DFT results

crystal, space group, case, theory, remark, result, measured
HfZr3O8, Pmm2, "Hf_Zr⁰ (site 1 of 2), supercell of 24 atoms", PBE0@PBE, -, calculated widest gap near the Fermi level 6.922 eV; calculated gap between filled and empty levels 6.922 eV, -
Sc2ZnO4, R3m, "Hf_Sc (6-fold site), 1 out of 8", PBE+rVV10L, -, calculated widest gap near the Fermi level 2.817 eV; calculated gap between filled and empty levels 0.000 eV, -
YSc2In2N5, Imm2, -, HSE06 hybrid DFT, -, calculated widest gap near the Fermi level 2.039 eV; calculated gap between filled and empty levels 2.039 eV, -
CdZnSSe, R3m, "neutral S vacancy, 28-atom cell", HSE06@PBE, -, calculated widest gap near the Fermi level 2.659 eV; calculated gap between filled and empty levels 2.659 eV, "Cd0.5Zn0.5S0.5Se0.5 (wurtzite, P63mc): band gap = 2.45 eV (film, 300 K, optical transmission)"
MgCd2Hg3Te6, P3m1, "V_Te⁰ (next to 3 Hg and 1 Mg), supercell of 36 atoms", DFT-LDA, -, calculated widest gap near the Fermi level 0.473 eV; calculated gap between filled and empty levels 0.473 eV, -
boron subarsenide (B6As), -, -, r2SCAN meta-GGA, -, calculated widest gap near the Fermi level 2.875 eV; calculated gap between filled and empty levels 2.875 eV, band gap = 3.47 eV
Si2CO6, C2, "Al_C, 1 out of 4", DFT (PBE), "doubtful: the pseudopotential, basis or grid may have caused an error", calculated widest gap near the Fermi level 6.706 eV; calculated gap between filled and empty levels 0.000 eV, -
ZrSSe, P1, -, PBE+rVV10L, -, calculated widest gap near the Fermi level 0.534 eV; calculated gap between filled and empty levels 0.534 eV, "ZrSSe (alloy, P-3m1): band gap = 1.32 eV (optical absorption)"
ZrSiO4, C2, "Ga_Si, doped with 16.7% gallium", r2SCAN meta-GGA, -, calculated widest gap near the Fermi level 3.087 eV; calculated gap between filled and empty levels 1.478 eV, undoped ZrSiO4 (amorphous): band gap = 6.0 eV
SiGe, P3m1, biaxially strained by +1.5% in the (0001) plane ({111} in cubic notation), HSE06 hybrid DFT, -, calculated widest gap near the Fermi level 1.057 eV; calculated gap between filled and empty levels 1.057 eV, "Si0.5Ge0.5 (alloy, amorphous): optical gap = 1.45 eV (film, hydrogenated a-Si,Ge:H, about 50 at.% Ge, glow discharge, Tauc plot)"
Ge2CO2, I-4m2, "neutral O vacancy, under -0.5% of biaxial strain in the (001) plane (on the ordered crystal's own axes), 25-atom cell", HSE06 hybrid DFT, -, calculated widest gap near the Fermi level 2.172 eV; calculated gap between filled and empty levels 2.172 eV, -
AlGaAs2, Cm, "Hg substituting for Ga (site 3 of 3), 1 in 9", DFT (PBEsol), -, calculated widest gap near the Fermi level 0.701 eV; calculated gap between filled and empty levels 0.000 eV, -
Hf3ZrSe8, C2/m, -, HSEsol, -, calculated widest gap near the Fermi level 0.748 eV; calculated gap between filled and empty levels 0.748 eV, -
SnSiS4, P-4m2, -, PBE+D3(BJ), -, calculated widest gap near the Fermi level 1.275 eV; calculated gap between filled and empty levels 1.275 eV, -
InGaY2N4, P-42m, "V_In⁰, supercell of 32 atoms", DFT-LDA, -, calculated widest gap near the Fermi level 0.380 eV; calculated gap between filled and empty levels 0.017 eV, -
TiO2-II, Pbcn, "neutral He interstitial, 24-atom cell", DFT-LDA, -, calculated widest gap near the Fermi level 2.510 eV; calculated gap between filled and empty levels 2.510 eV, "TiO2 (Pbcn): band gap = 3.18 eV (powder, nanostructure, valence-loss EELS and UV-VIS diffuse reflectance)"
MgHgSe2, R3m, -, DFT (PBEsol), -, calculated widest gap near the Fermi level 0.209 eV; calculated gap between filled and empty levels 0.209 eV, -
Sn3GeS4Se4, P-3m1, "Ge_i⁰, supercell of 36 atoms", HSE06 hybrid DFT, doubtful, calculated widest gap near the Fermi level 0.522 eV, -
Be3ZnO4, I-42m, "V_Zn⁰, 32-atom supercell at +0.5% (001) epitaxial strain", PBE0@PBE, -, calculated widest gap near the Fermi level 3.725 eV; calculated gap between filled and empty levels 2.693 eV; net spin moment of the cell 2 μB; largest spin moment on one atom 0.287 μB, -
smithsonite (ZnCO3), -, "In_Zn, 1 out of 8", DFT-LDA, -, calculated widest gap near the Fermi level 2.555 eV; calculated gap between filled and empty levels 0.000 eV, -
NaAgF2, Pm, -, HSE06@PBE, -, calculated widest gap near the Fermi level 2.492 eV; calculated gap between filled and empty levels 2.492 eV, -
Ge3SiO8, C2, -, r2SCAN meta-GGA, -, calculated widest gap near the Fermi level 4.476 eV; calculated gap between filled and empty levels 4.476 eV, -
6H-ZnS, -, "V_S⁰ (site 3 of 3), supercell of 36 atoms", PBE0@PBE, -, calculated widest gap near the Fermi level 3.513 eV; calculated gap between filled and empty levels 3.513 eV, "undoped ZnS (6H, P63mc): band gap = 3.84 eV"
GeSi2C3, P3m1, "neutral C vacancy (next to 1 Ge and 3 Si), 24-atom cell", PBE0@PBE, doubtful, calculated widest gap near the Fermi level 1.076 eV, -
CdZn4SSe4, Cm, -, HSE06@PBE, -, calculated widest gap near the Fermi level 1.785 eV; calculated gap between filled and empty levels 1.785 eV, -
CrFeO3, R-3, "V_Cr⁰, supercell of 40 atoms", PBEsol0, doubtful, calculated widest gap near the Fermi level 2.478 eV, "undoped CrFeO3 (alloy, R-3c): band gap = 1.67 eV (diffuse reflectance at room temperature)"
ZnO, F-43m, -, HSE06@PBE, -, calculated widest gap near the Fermi level 2.456 eV; calculated gap between filled and empty levels 2.456 eV, band gap = 3.27 eV (zinc blende)
WMoSe2Te2, P-6m2, "S_Se, 1 out of 8", DFT-LDA, -, calculated widest gap near the Fermi level 0.317 eV; calculated gap between filled and empty levels 0.317 eV, -
Ge2Si5, P1, -, DFT (PBE), -, calculated widest gap near the Fermi level 0.591 eV; calculated gap between filled and empty levels 0.591 eV, -
WSeTe, -, "neutral Se vacancy in a sheet, 36-atom cell", HSE06@PBE, -, calculated widest gap near the Fermi level 1.651 eV; calculated gap between filled and empty levels 1.651 eV, -
Hf3ZrO8, Amm2, "V substituting for Hf (site 2 of 2), 1 in 6", DFT (PBEsol), -, calculated widest gap near the Fermi level 2.238 eV; calculated gap between filled and empty levels 0.000 eV, -
SnSi3, R3m, "P_Si (next to 3 Si and 1 Sn), 1 out of 21", vdW-DF2, -, calculated widest gap near the Fermi level 0.206 eV; calculated gap between filled and empty levels 0.000 eV, -